First-principles data

We ran r2SCAN+rVV10 on SnPtI$_6$ in R-3, no. 148 and found that its volume per atom is 36.2 A^3/atom. When CeU2O6 in P3m1 is calculated with r2SCAN+U, the volume per atom is 13.8 A^3/atom. When TaLiS$_3$ in Cmcm, no. 63 is calculated with r²SCAN, the volume per atom is 18.1 A^3/atom. When Bi$_2$BaRbO$_6$ in Fm-3m, no. 225 is calculated with r²SCAN, the volume per atom is 15.8 A^3/atom. When Sr$_2$NO$_6$H$_3$ in P-62m, no. 189 is calculated with HSE06, the volume per atom is 11.3 A^3/atom. Experiment gives it a volume of 11.20 Å³/atom (293 K, diffraction). When Li$_2$GeO$_3$ in Imm2, no. 44 is calculated with r²SCAN, the volume per atom is 10.4 A^3/atom. Experiment gives Li2GeO3 (Cmc21) a volume of 10.66 Å³/atom (diffraction). We ran r²SCAN on Ca4Pd2Pt3Au3 in C2/m and found that its volume per atom is 19.5 A^3/atom. When FeSiO4 in I-4 is calculated with r2SCAN+U, the volume per atom is 14.4 A^3/atom. We ran r²SCAN on BaH$_2$ in Fm-3m, no. 225 and found that its volume per atom is 21.2 A^3/atom. In experiments on BaH2 (Pnma), the volume is 18.54 Å³/atom (diffraction). We ran r2SCAN+U on BaNiTe$_2$O$_6$ in P-3, no. 147 and found that its volume per atom is 19.9 A^3/atom. We ran r²SCAN on CuKF$_4$ in C2/m, no. 12 and found that its volume per atom is 14.4 A^3/atom. When Fe$_6$LiGe$_4$ in R-3m, no. 166 is calculated with PBE, the volume per atom is 12.9 A^3/atom. In the lab, Fe6LiGe4 (R-3m) shows a volume of 13.13 Å³/atom (diffraction). We ran r2SCAN+rVV10 on PbIBr in Pnma, no. 62 and found that its volume per atom is 32.7 A^3/atom. We ran r²SCAN on VFe$_2$NiO$_6$ in P2$_1$, no. 4 and found that its volume per atom is 9.9 A^3/atom. We ran r2SCAN+rVV10 on GeO$_2$ in P-3m1, no. 164 and found that its volume per atom is 10.8 A^3/atom. As measured, GeO2 (P42/mnm) has a volume of 9.22 Å³/atom (diffraction). When CoSiP in Pmn2$_1$, no. 31 is calculated with PBE, the volume per atom is 13.1 A^3/atom. When TiCu$_2$Cs$_2$S$_4$ in P4$_2$/mcm, no. 132 is calculated with PBE, the volume per atom is 25.4 A^3/atom. When AlZr$_3$ in Pm-3m, no. 221 is calculated with PBE, the volume per atom is 21.0 A^3/atom. In experiments on it, the volume is 21.18 Å³/atom (diffraction). We ran PBE on Ta$_2$TiS$_6$ in P-31m, no. 162 and found that its volume per atom is 22.5 A^3/atom. When Gd$_2$RbF$_7$ in C2/m, no. 12 is calculated with PBE, the volume per atom is 14.8 A^3/atom. When Cr3V2O10 in P21 is calculated with r2SCAN+U, the volume per atom is 9.8 A^3/atom. When MoCaF$_6$ in P-1, no. 2 is calculated with r2SCAN+U, the volume per atom is 17.1 A^3/atom. We ran PBE on NiMg$_3$O$_4$ in Pm-3m, no. 221 and found that its volume per atom is 9.5 A^3/atom. We ran r²SCAN on CdAu$_3$ in I4/mmm, no. 139 and found that its volume per atom is 18.0 A^3/atom. Measurements on CdAu3 (P4/mmm) find a volume of 17.46 Å³/atom (diffraction). When V$_2$Tl$_7$O$_2$Cl$_9$ in Pmmm, no. 47 is calculated with r2SCAN+U+rVV10, the volume per atom is 23.4 A^3/atom. When ReO$_3$ in Pnma, no. 62 is calculated with PBE, the volume per atom is 12.4 A^3/atom. When ReO3 (Pm-3m) is measured, the volume is 13.02 Å³/atom (diffraction). We ran r²SCAN on Zr$_3$Li$_3$N$_5$ in R3m, no. 160 and found that its volume per atom is 11.4 A^3/atom. When WTeSe in R3m, no. 160 is calculated with rev-vdW-DF2, the volume per atom is 23.1 A^3/atom. When SnCaBa in P-62m, no. 189 is calculated with PBE, the volume per atom is 38.5 A^3/atom. When Ni$_2$Co$_2$LaB$_4$ in P4$_2$, no. 77 is calculated with PBE, the volume per atom is 10.9 A^3/atom. We ran r2SCAN+U on MoFe$_2$Na$_2$O$_5$ in P-1, no. 2 and found that its volume per atom is 11.0 A^3/atom. When Ni$_2$VSb$_2$ in I-42d, no. 122 is calculated with r2SCAN+rVV10, the volume per atom is 18.7 A^3/atom.